Computed values

Crystal & Space group & Case & Functional & Result & measured \\
\hline
tetragonal RbFe$_{3}$F$_{10}$ & I$\bar{4}$2m & - & r²SCAN & net spin moment 0.00 μ_B/atom & - \\
orthorhombic ZrO$_{2}$ & Pca2$_{1}$ & - & revTPSS & computed bandgap 3.93 eV & ZrO2 (P21/c): band gap = 5.5 eV \\
tetragonal Mo$_{5}$Si$_{3}$ & I4/mcm & under biaxial strain of +1% in the (001) plane & PBEsol & electronic density of states near the Fermi level (within about 0.4 eV) 0.628 states/eV per atom; total energy per atom referenced to zero strain 4.463 meV per atom; average in-plane stress (σ$_{xx}$ + σ$_{yy}$)/2 (tensile > 0) 5.079 GPa & - \\
cubic double perovskite Cs$_{2}$AgInI$_{6}$ & - & - & r²SCAN & volume per atom 42.2 Å^3/atom & - \\
Al2CS & P3m1 & on the lattice of Ga2CS & PBEsol & Debye temperature from elastic constants 612.4 K & - \\
rhombohedral Sr$_{2}$BN$_{2}$Cl & R$\bar{3}$m & - & PBEsol & bulk elastic modulus 51 GPa & - \\
MgZn3O4 & Amm2 & - & WC & volume per atom 12.3 Å^3/atom & - \\
orthorhombic Sc$_{7}$YN$_{8}$ & Cmmm & - & LDA & volume per atom 11.3 Å^3/atom & - \\
orthorhombic CuCo$_{3}$ & Cmmm & constrained to the IrCo$_{3}$ lattice & WC & electronic density of states near the Fermi level (within about 0.2 eV) 1.264 states/eV per atom; mean Fermi velocity ⟨v$_{F}$⟩ 2.467 10⁵ m/s; spin polarization near the Fermi level -72.79 %; maximum site-projected spin moment 1.768 Bohr magnetons & - \\
tetragonal PbSnSeTe & P4/mmm & sheared by +1.2% between the [110] and [001] axes & PBEsol & nearest-neighbor distance averaged over all atoms 3.100 Å; shortest Sn–X distance (X in the first shell) 3.100 Å; maximum distance from Sn to its first-shell neighbors 3.116 Å & - \\
trigonal MgZnO$_{2}$ & P3m1 & [0001] axis strained by +1.5%, remaining dimensions unchanged & PBE+D3 & average electron effective mass 0.27 m0 & - \\
LiH2OCl & Cmcm & +1.5% biaxial strain in the (100) plane, other dimensions held & PBE & total energy per atom referenced to zero strain 0.994 meV per atom; average in-plane stress (σ$_{xx}$ + σ$_{yy}$)/2 (tensile > 0) 0.893 GPa & - \\